We ran SOGGA on PdNi$_5$Ge$_3$ (space group Amm2, No. 38) and found that its volume is 12 Å³/atom.

We ran DFT-PBEsol on ilmenite-type zinc metasilicate and found that its volume is 9 Å³/atom. In experiments on ZnSiO3 (C2/c), the volume is 11.05 Å³/atom (diffraction).

We ran PET-OMAD-S (machine-learned potential) on Ta$_2$BP (space group P6$_3$/mmc, No. 194) and found that its volume is 14 Å³/atom.

We ran PET-OMat-S (machine-learned potential) on Ag$_3$PTe$_2$S$_2$ (space group Pc, No. 7) and found that its volume is 27 Å³/atom.

We ran PET-MAD-S 1.6 (machine-learned potential) on BiPd$_8$P$_3$ (space group Cm, No. 8) and found that its volume is 16 Å³/atom.

When GaScO$_3$ (space group P6$_3$/mmc, No. 194) is calculated with DFT-HSE06, the volume is 11 Å³/atom.

We ran DFT-r2SCAN on Sn$_4$InAlMn$_6$Zr (space group P$\bar{6}$m2, No. 187) and found that its volume is 19 Å³/atom.

When ScY$_2$Mg$_3$ (space group P4/mmm, No. 123) is calculated with DFT-r2SCAN, the volume is 26 Å³/atom.

We ran DFT-r2SCAN on Ba3Zn4Ge2 (space group C2/m) and found that its volume is 28 Å³/atom.

We ran MACE-MPA-0 (machine-learned potential) on TiAlSiN (space group P6$_3$mc, No. 186) (remark: doubtful: it relaxed to a cell whose proportions differ from the given one's by over 8%) and found that its volume is 12 Å³/atom.

When Ca$_4$H$_3$F$_5$ (space group Pm, No. 6) is calculated with N12, the volume is 12 Å³/atom.

When TaTi$_2$Ge$_6$ (space group C222, No. 21) is calculated with DFT-HSE06, the volume is 16 Å³/atom.

When V$_3$C (space group Pnma, No. 62) is calculated with r2SCAN+rVV10, the volume is 11 Å³/atom.

When CaPtAs (space group P-6m2) is calculated with PET-MAD-S 1.6 (machine-learned potential), the volume is 21 Å³/atom.

We ran DFT-PBEsol on Al$_2$Cu$_4$Y (space group I4/mmm, No. 139) and found that its volume is 15 Å³/atom.

When ZnCu$_2$SiTe$_2$Se$_2$ (space group P1, No. 1) is calculated with DFT-HSE06, the volume is 24 Å³/atom.

When silver gallium selenide (space group P$\bar{4}$m2, No. 115) is calculated with AM05, the volume is 25 Å³/atom. Measurements on AgGaSe2 (I-42d) find a volume of 24.26 Å³/atom (diffraction).

We ran r2SCAN+rVV10 on AlZr$_2$N (space group R$\bar{3}$m, No. 166) and found that its volume is 16 Å³/atom.

When PbCs$_2$BrI$_3$ (space group Immm, No. 71) is calculated with DFT-r2SCAN, the volume is 52 Å³/atom.

When Cd$_4$MgSeTe$_4$ (space group Cm, No. 8) is calculated with DFT-PBEsol, the volume is 33 Å³/atom.

We ran SevenNet-0 (machine-learned potential) on IrRh5Sn8 (space group P-1) and found that its volume is 20 Å³/atom.

We ran SevenNet-0 (machine-learned potential) on Ir$_5$Zn$_3$Cr (space group Imm2, No. 44) and found that its volume is 14 Å³/atom.

When SrCuSb (space group P63/mmc) is calculated with HSEsol, the volume is 25 Å³/atom.

We ran PBEsol+D3 on MgCaS$_2$O$_8$ (space group P$\bar{3}$m1, No. 164) and found that its volume is 12 Å³/atom.

We ran DFT-HSE06 on ZnMg$_2$SSe$_2$ (space group Cmc2$_1$, No. 36) and found that its volume is 24 Å³/atom.

We ran DFT-PBEsol on ZnRu$_2$La$_2$ (space group Immm, No. 71) and found that its volume is 21 Å³/atom.

We ran DFT-HSE06 on Cd$_4$Rb$_2$Cs$_2$Sb$_3$As (space group I4mm, No. 107) and found that its volume is 35 Å³/atom.

When W$_3$UN$_8$ (space group Pm$\bar{3}$m, No. 221) is calculated with DFT-PBEsol, the volume is 10 Å³/atom.

We ran MACE-MPA-0 (machine-learned potential) on Nb$_3$TaZn$_2$N$_8$ (space group R$\bar{3}$m, No. 166) and found that its volume is 12 Å³/atom.

We ran DFT-r2SCAN on Rb2TaF2Br4 (space group C2/m) and found that its volume is 30 Å³/atom.

When PbAl$_2$La$_2$Ge$_3$ (space group P3m1, No. 156) is calculated with DFT-r2SCAN, the volume is 25 Å³/atom.

When La$_8$AsP$_3$Se$_4$ (space group C2, No. 5) is calculated with PET-OMAD-S (machine-learned potential), the volume is 28 Å³/atom.